rVV10 run on SiSbTe3 (R-3), sheet, 4 layers finished: computed min. direct gap = 0.521 eV; vs measured: bulk SiSbTe3 (R-3): band gap 0.6 eV (powder, optical absorption edge)
TM run on trigonal AlGeP(11-20) surface (P3m1), 7.8 Å slab finished: computed min. direct gap = 0.665 eV
GW (G₀W₀@PBEsol) run on trigonal Pb2MgS3(10-10) surface (P-3m1), 13.8 Å slab finished: computed min. direct gap = 1.889 eV
HSE06 run on ilmenite-type ZnGeO3(10-11) surface, 4.1 Å slab finished: computed min. direct gap = 4.059 eV
HSE06+D3 run on monoclinic Mo3WSe4Te4 (Cm), freestanding sheet, 1-layer finished: computed min. direct gap = 1.862 eV
HISS+SOC run on monoclinic ZrO2(010) surface (C2/m), 11.8 Å slab finished: computed min. direct gap = 6.236 eV; vs measured: bulk ZrO2 (monoclinic, P21/c): smallest direct gap 5.3 eV (electron energy loss spectroscopy)
PBEsol run on TiSnS4 (P21/c), (001) surface, 9.1 Å film finished: computed min. direct gap = 0.274 eV
HSE06 run on InAlN2 (Pna21), (100) surface, 8.6 Å film finished: computed min. direct gap = 2.278 eV; vs measured: Al0.5In0.5N (alloy, wurtzite, P63mc): optical gap 2.56 eV (film, sputtered on sapphire, degenerate n-type 10^20-10^21 cm-3, Burstein-Moss shifted)
HSE06+D3 run on trigonal TiP2O6F2 (P-3m1) finished: computed min. direct gap = 4.128 eV, hole effective mass mh* harmonically averaged over directions = 1.834 m₀
HISS run on orthorhombic Al2GaAs3 (Pmn2_1) finished: computed min. direct gap = 2.283 eV
HSE12 run on BaZnOS (P3m1), (11-20) surface, 8.0 Å film finished: computed min. direct gap = 3.905 eV
r2SCAN+D3(BJ)-ATM run on orthorhombic ZnCd2Se3(010) surface (Imm2), 6.3 Å slab finished: computed min. direct gap = 1.880 eV; vs measured: bulk ZnCd2Se3 (alloy, P63mc): band gap 1.99 eV (295 K, photoluminescence)
HSE06 run on trigonal Al2GaP3(10-10) surface (P31m), 11.6 Å slab finished: computed min. direct gap = 2.506 eV
HISS+SOC run on trigonal SnTi2O6(10-11) surface (P-31m), 12.4 Å slab finished: computed min. direct gap = 4.809 eV
HISS run on cubic GaRbCs2F6 (Fm-3m) finished: computed min. direct gap = 9.485 eV
r2SCAN+D3(BJ) run on MgPb2I6 (C2/m), sheet, 1 layer finished: computed min. direct gap = 3.437 eV
HISS run on tetragonal Zn5S2SeTe2(100) surface (I-4m2), 8.1 Å slab finished: computed min. direct gap = 2.688 eV
HSE06 run on trigonal ZnMgS2(11-20) surface (P3m1), 7.8 Å slab finished: computed min. direct gap = 4.102 eV
HISS run on trigonal Na2K3RbAs2 (P3m1) finished: computed min. direct gap = 0.940 eV
HSE06 run on orthorhombic SnIn2O5(001) surface (Cmcm), 5.2 Å slab finished: computed min. direct gap = 2.240 eV
HSEsol run on rhombohedral CuK4RbSb2(11-20) surface (R-3m), 11.8 Å slab finished: computed min. direct gap = 0.825 eV
r2SCAN run on tetragonal RbCl2F (P4/mmm) finished: computed min. direct gap = 2.796 eV
HSE06 run on CaAuBiSe3 (P21/m), (001) surface, 9.5 Å film finished: computed min. direct gap = 1.321 eV
HSE06 run on BeHgZnS3 (Imm2) finished: computed min. direct gap = 2.340 eV
HSE06 run on Cu2HfS3 (P21/m), (010) surface, 5.5 Å film finished: computed min. direct gap = 1.181 eV
HSE06 run on hexagonal Si3C(11-20) surface (P-6m2), 6.8 Å slab finished: computed min. direct gap = 0.951 eV
r2SCAN run on Ga5P4Sb (I-4), (100) surface, 8.8 Å film finished: computed min. direct gap = 1.348 eV
HISS run on SrAg2Te2 (I4/mmm), (100) surface, 8.4 Å film finished: computed min. direct gap = 1.253 eV
TASK run on monoclinic SrSeO3(100) surface (P2_1/m), 16.9 Å slab (remark: doubtful) finished: computed min. direct gap = 4.935 eV
HSEsol run on rhombohedral AlAuS2 (R-3m) finished: computed min. direct gap = 2.973 eV
LDA run on CdZn2Te3 (Imm2), (010) surface, 6.6 Å film finished: computed min. direct gap = 1.496 eV
HISS run on W3MoS4Te4 (Cm), sheet, 1 layer finished: computed min. direct gap = 1.854 eV